When zinc-blende AlAs (space group F-43m) is calculated with GFN1-xTB (tight binding), the average volume per atom is 21.7 A^3/atom. Experiment gives it a volume of 22.67 Å³/atom (diffraction).
When hexagonal Li3Sb (space group P63/mmc) is calculated with GGA-PBEsol, the formation energy from the elements is -0.64 eV atom⁻¹.